DFT results

1. InGa2B2P5 (I-4m2): DFT-PBEsol energy of formation -0.11 eV per atom
2. tetragonal PbSiGe2 (#115): rSCAN density of states within about 0.4 eV of the Fermi level 0.082 states/eV per atom
3. orthorhombic MnCoNi2 (#47): DFT-PBE volume 11.5 Å³ per atom
4. rhombohedral YSc2Ga2N5 (#166), substitutional aluminum impurity at the gallium site, 1 out of 6: DFT-PBEsol substitution energy -2.03 eV
5. Li2Sn5 (P4/mbm), (100) surface, 10.2 Å film: RPBE work function 3.69 eV
6. rhombohedral GaAlO3 (#161), (11-20) surface, slab thickness = 9.8 Å: HSE06@PBE electron affinity 4.44 eV
7. orthorhombic TiPdSi2 (#31), (100) surface, slab thickness = 7.8 Å: DFT-PBE surface energy 1.13 J/m²
8. In, (001) film, slab thickness of about 9 Å: DFT-r2SCAN density of states within about 0.2 eV of the Fermi level 0.525 states/eV per atom
9. rock-salt ZrN (Fm-3m), (110) surface, 9.8 Å film: DFT-PBE mean distance to the nearest neighbour 2.219 Å, distance between the film's outermost nuclei 7.952 Å, shortest distance between two atoms 2.179 Å
10. KCaCO3F (P-6m2): DFT-PBE lattice constant a 5.160 Å, lattice constant c 4.502 Å, density 2.530 g/cm³, mean distance to the nearest neighbour 1.785 Å, shortest distance between two atoms 1.295 Å [lab value: a = 5.101, c = 4.455 Å (295 K, diffraction)]
11. hexagonal Ga3Nb3N8 (#174): HSE06@PBE (remark: doubtful) computed widest gap near the Fermi level 2.034 eV, computed gap between filled and empty levels 2.034 eV
12. monoclinic Sn2S3Se (#8), sheet, layer count 2: DFT (LDA) (remark: doubtful) electron affinity 5.29 eV
13. orthorhombic TaSi4C5 (#44): r²SCAN+SOC density of states within about 0.4 eV of the Fermi level 0.189 states/eV per atom
14. tetragonal AlGa2BP4 (#111): PET-OMAD-S+D3(BJ) (machine-learned potential) volume 17.3 Å³ per atom
15. tetragonal ThRh2Si2 (#139): DFT-r2SCAN volume 17.0 Å³ per atom
16. zinc-blende AlP (F-43m), (110) surface, 5.8 Å film: DFT-PBE electron affinity 5.14 eV
17. orthorhombic CdZnO2 (#31), (100) surface, slab thickness = 5.1 Å: HSE06@PBE computed smallest direct gap 2.547 eV
18. orthorhombic TiAlAs (#43), substitutional hafnium impurity at the titanium site, 1 in every 8, with +2.4% equibiaxial strain parallel to (001) in the ordered crystal's frame: DFT-r2SCAN density of states within about 0.4 eV of the Fermi level 0.347 states/eV per atom
19. orthorhombic Hf2ZrAl (#25): PET-OMat-S (machine-learned potential) energy of formation -0.14 eV per atom
20. orthorhombic Sb2Se3 (#62): DFT (LDA) hole mass (harmonic mean over directions) 0.417 m_e
21. hexagonal CoCu (#187): RPBE net moment 0.82 μB per atom
22. 1T-TiSe2, sheet, layer count 5: PBE+D3(BJ) density of states within about 0.2 eV of the Fermi level 0.308 states/eV per atom
23. tetragonal TiIrO4 (#119): SevenNet-l3i5 (machine-learned potential) volume 12.3 Å³ per atom
24. MgZnO2 (Amm2), Al substituting for Zn (site 3 of 3), 1 in 6: DFT-PBEsol lattice constant a 4.278 Å, lattice constant b 4.270 Å, lattice constant c 12.69 Å, mean distance from the doped site to its 6 nearest neighbours 1.968 Å, change in volume per atom 1.089 %
25. hexagonal Ge3Si3N8 (#174), neutral nitrogen vacancy defect (next to 3 Ge), 28-site supercell, all Δμ = 0 relative to the elemental phases: SevenNet-l3i5 (machine-learned potential) defect formation energy 1.67 eV
26. anatase HfO2 (I41/amd), (001) surface, 7.8 Å film: HSE06@PBE computed smallest direct gap 5.655 eV [lab value: bulk HfO2 (monoclinic, P21/c): smallest direct gap = 5.61 eV (powder, 300 K, diffuse reflectance)]
27. tetragonal Y2Si3N4O3 (#113): DFT-r2SCAN computed smallest direct gap 3.973 eV
28. tetragonal NaSn5 (#113): DFT-r2SCAN (remark: doubtful: the k-mesh, or the interpolation on it, may be too coarse) lattice constant a 6.337 Å, lattice constant c 8.977 Å [lab value: a = 6.285, c = 8.794 Å]
29. rhombohedral MoS2, sheet, layer count 2: r²SCAN+rVV10 (remark: doubtful) mean electron mass 0.47 electron masses
30. MgFeF4 (Cmmm): PET-OMat-S (machine-learned potential) (remark: without LO-TO splitting) top optical phonon 482 cm⁻¹
31. orthorhombic HfZrTi2O8 (#35), neutral titanium vacancy defect (site 1 of 2), 24-atom simulation cell: DFT-r2SCAN largest spin moment on one atom 0.402 μB
32. tetragonal Ga2PAs (#115), (100) surface, slab thickness = 13.7 Å: DFT-PBEsol ionization potential 5.02 eV